MgCu2SiTe4 [I-42m] by r2SCAN -> volume 28 Å³ per atom
ordered Cd0.8Hg0.2S0.8Te0.2 [Imm2] by HSE06 -> volume 27 Å³ per atom
YAuCuIn [Imm2] by PBEsol -> volume 19 Å³ per atom
Br6CdLi2Sn [R3], (10-10) biaxial strain, ε = -1.5% by PBEsol -> volume 26 Å³ per atom
AuO2F6 [P-1], at 1 GPa by r²SCAN+rVV10 -> volume 12 Å³ per atom; vs observed: AuO2F6 (P-1) at ambient pressure: volume = 13.27 Å³/atom (diffraction)
CuGeAsTe [R3m] by TM -> volume 24 Å³ per atom
Br3K2Na [Immm] by PET-OMat-S (machine-learned potential) -> volume 34 Å³ per atom
Cu3Nb [P4/mmm] by r2SCAN -> volume 13 Å³ per atom
Ga2Rh3V [P4/mmm] by PET-OMat-S (machine-learned potential) -> volume 14 Å³ per atom
TaMo5 [P2/m], +2% uniaxial strain along [100] by CHGNet 0.3.0 (machine-learned potential) -> volume 16 Å³ per atom
PSeBr [R3m] by PET-OMat-S+D3(BJ) (machine-learned potential) -> volume 24 Å³ per atom
HfS5SeSn2 [Cm], uniaxial strain ∥ [001]: -1.5% by optB88-vdW -> volume 24 Å³ per atom
AuBr2Cl2K2 [Cmmm], (001) biaxial strain, ε = -0.5% by r2SCAN -> volume 31 Å³ per atom
Ba2CaB2Se5S [P1] by r2SCAN -> volume 27 Å³ per atom
KGaSnS4 [I-4], +0.75% biaxial strain in the (001) plane by TM -> volume 27 Å³ per atom
BrCl2Sc [P1] by PET-OMAD-S+D3(BJ) (machine-learned potential) -> volume 25 Å³ per atom
Ba2O6PbSn [C2/m], uniaxial strain ∥ [100]: +2% by HSE06 -> volume 15 Å³ per atom
ordered In0.4Ga0.6Sb0.2As0.8 [R3m] by optB88-vdW -> volume 27 Å³ per atom
Hg2Pd3 [C2/m] by r2SCAN -> volume 17 Å³ per atom
AlBP2 [Pmn21] by PET-OMat-S (machine-learned potential) -> volume 16 Å³ per atom
CaMnP2Rh [I-4m2], uniaxial strain ∥ [100]: -1% by LDA -> volume 15 Å³ per atom
HfNbS2Te2 [P3m1] by LDA -> volume 23 Å³ per atom
Al4Au5Hf [P4/mmm] by HSE06 -> volume 17 Å³ per atom
KLuSe2 [P-3m1] by rev-vdW-DF2 -> volume 28 Å³ per atom
ordered Mg0.8Zn0.2Se [I4/m] by WC -> volume 20 Å³ per atom
Al3Ta4 [P6/mmm] by HSEsol -> volume 16 Å³ per atom
CaFH3K2 [Immm], (001) biaxial strain, ε = -0.5% by PET-MAD-S 1.6 (machine-learned potential) -> volume 19 Å³ per atom
ordered Sc0.25In0.25Ga0.5N [C2/m] by r2SCAN -> volume 11 Å³ per atom
O2PbV [R-3m], uniaxial strain ∥ [11-20]: +2% by SevenNet-l3i5 (machine-learned potential) -> volume 16 Å³ per atom
Mn2O6Zr [P-31m], under an applied pressure of 2.5 GPa by r2SCAN (remark: not the ground state) -> volume 10 Å³ per atom
ZnWO4 [P2/c], -1% uniaxial strain along [010] by r2SCAN -> volume 11 Å³ per atom; vs observed: unstrained ZnWO4 (P2/c): volume = 11.07 Å³/atom (293 K, diffraction)
ScTa5 [P-62m] by PBEsol -> volume 19 Å³ per atom